DFT results

Task: estimate the LDA result for SrPd2As2 [I4/mmm] (under 2 GPa).
Answer: cell length a 4.291 Å, c-axis length 10.10 Å, density ρ 8.043 g/cm3, average nearest-neighbour interatomic distance 2.651 Å, shortest Pd nearest-neighbour distance 2.498 Å and longest Pd–neighbour distance in the first coordination sphere 2.498 Å
In experiments on SrPd2As2 (ThCr2Si2-type, collapsed tetragonal, I4/mmm) at ambient pressure, a = 4.376, c = 10.167 Å (powder XRD).

Task: estimate the PBE result for Ru2NiCu3 [P-3m1].
Answer: density of states within about 0.2 eV of the Fermi energy 1.074 states/eV per atom, spin polarization ratio near the Fermi energy 1.51 % and maximum spin magnetic moment on a single atom 0.325 Bohr magnetons

Q: What does PET-OMat-S (machine-learned potential) give for Sc2Hf5ZrN2 [Amm2] (ε_biax = -2.25% in the (100) plane)?
A: The strain energy is 13.38 meV/atom and the average in-plane stress (tensile positive) is -5.345 GPa.

Task: estimate the PBE0 result for indium(II) telluride [P-6m2] (ε_biax = +0.75% in the (0001) plane).
Answer: theoretical smallest valence-to-conduction band gap at the same k-point 1.305 eV
When unstrained InTe (I4/mcm) is measured, the band gap is 0.22 eV (polycrystal, optical absorption).